First-principles data

SiC [P6<sub>3</sub>/mmc] by SevenNet-l3i5 (machine-learned potential) -> energy relative to the P63mc structure 875.0 meV/atom
CaGaPO [P3m1] by B1WC -> calculated smallest direct gap 3.240 eV
Rb<sub>2</sub>Ga<sub>2</sub>SeTe<sub>3</sub> [C2] by PBE0+SOC -> volume 37 Å³ per atom
Sn<sub>2</sub>GeSi [Fmm2], under biaxial strain of -1% in the (100) plane by DFT (PBEsol) -> calculated band gap 0.0 eV
SnGeCO<sub>6</sub> [P312] by SOGGA11 -> formation energy -0.4 eV per atom
Ti<sub>4</sub>AlC<sub>2</sub>S [P-6m2] by DFT (PBEsol) -> elastic constant C33 309.1 GPa, elastic constant C44 139.2 GPa, Poisson's ratio (Hill average) 0.181, longitudinal speed of sound in a polycrystal 8.755 km/s, transverse speed of sound in a polycrystal 5.462 km/s, elastic Debye temperature 764.3 K
CaAuSi [P4/nmm], using the CaRhSi cell parameters by DFT (PBEsol) -> calculated band gap 0.0 eV
AgIrS<sub>2</sub> [R-3m] by DFT (PBEsol) -> formation energy -0.2 eV per atom
W [Pm-3n], +1.2% biaxial strain in the (110) plane by EAM (force field) (remark: without LO-TO splitting) -> highest zone-center phonon frequency 188 cm⁻¹
Cd<sub>4</sub>MgBeS<sub>2</sub>Se<sub>4</sub> [Cm] by DFT (PBEsol) -> formation energy -0.7 eV per atom
LuSc<sub>3</sub>In<sub>2</sub>N<sub>6</sub> [P3m1] by DFT (PBEsol) -> hole mass (harmonic mean over directions) 0.414 m_e
Ti<sub>4</sub>C [I4<sub>1</sub>/amd] by HSE06 hybrid DFT -> calculated band gap 0.0 eV
Cs4Mg2Cd2AsP3 [Fmm2] by DFT (PBEsol) -> mean electron effective mass 0.24 electron masses
PdAuCu [I4mm] by HSE06 hybrid DFT -> density of states within about 0.2 eV of the Fermi level 0.220 states/eV per atom, mean Fermi velocity 11.37 10⁵ m/s
V<sub>3</sub>C<sub>2</sub>Si [P6<sub>3</sub>/mmc] by vdW-DF2 -> volume 11 Å³ per atom
AgSb<sub>3</sub> [P4/mmm] by DFT (PBEsol) -> volume 24 Å³ per atom
Zr<sub>2</sub>S [P6<sub>3</sub>/mmc] by HSEsol -> volume 20 Å³ per atom
ScInN<sub>2</sub> [P-3m1] by PBEsol0 -> calculated band gap 2.4 eV
α-V<sub>2</sub>O<sub>5</sub> [Pmmn], under biaxial strain of -1.5% in the (100) plane by r²SCAN+rVV10 -> volume 12 Å³ per atom [expt.: unstrained V2O5 (Pmmn): volume 12.80 Å³/atom (292 K, diffraction)]
ZnIn<sub>2</sub>ZrN<sub>4</sub> [I-4] by evGW@r²SCAN -> calculated band gap 2.6 eV
AgNi<sub>2</sub>AlO<sub>4</sub> [I-42m], under biaxial strain of +2.4% in the (110) plane by SevenNet-l3i5 (machine-learned potential) -> volume 13 Å³ per atom
MgGa<sub>2</sub>Se<sub>2</sub>Te<sub>2</sub> [C2], under biaxial strain of +1% in the (100) plane by DFT (PBEsol) -> calculated band gap 1.4 eV
Ba3In4O9 [R-3] by r²SCAN+rVV10 (remark: doubtful) -> hole mass (harmonic mean over directions) 1.296 m_e
Ga<sub>2</sub>AsSb [P3m1], uniaxial [11-20] strain of +2.4% by WC -> volume 26 Å³ per atom
In<sub>4</sub>AsPSb<sub>2</sub> [I-4], uniaxial [001] strain of +2% by r2SCAN meta-GGA -> lattice constant a 6.243 Å, lattice constant c 12.76 Å, density 5.402 g/cm³, mean distance to the nearest neighbour 2.658 Å, shortest distance from P to its first shell of neighbours 2.589 Å, longest distance from P to its first shell of neighbours 2.589 Å
ZrTiS<sub>4</sub>Br<sub>3</sub>Cl [P1] by vdW-DF-C09 -> volume 24 Å³ per atom
ScIrRhAl [I-4m2] by r2SCAN meta-GGA -> density of states within about 0.4 eV of the Fermi level 0.201 states/eV per atom, highest zone-centre vibration of the computed cell 349.6 cm⁻¹
Ti2Cu3 [C2/m], on the lattice of Ti2Pd3 by HSEsol -> calculated band gap 0.0 eV
NaMg4PAs2 [P4/mmm] by DFT (PBEsol) (remark: doubtful) -> hole mass (harmonic mean over directions) 0.449 m_e
Ba4Zn [I4/m] by DFT (PBEsol) -> elastic constant C33 29.34 GPa, elastic constant C44 9.22 GPa, Poisson's ratio (Hill average) 0.234, longitudinal speed of sound in a polycrystal 2.253 km/s, transverse speed of sound in a polycrystal 1.327 km/s, elastic Debye temperature 122.1 K
Pb<sub>3</sub>SeO<sub>4</sub>I<sub>2</sub> [Amm2] by r2SCAN meta-GGA -> hole mass (harmonic mean over directions) 0.791 m_e
stannite-type Cu<sub>2</sub>CdSnS<sub>4</sub>, uniaxial strain ∥ [001]: +2.4%, transverse dimensions constant by r2SCAN meta-GGA -> mean distance to the nearest neighbour 2.375 Å, shortest distance from Cu to its first shell of neighbours 2.331 Å, longest distance from Cu to its first shell of neighbours 2.331 Å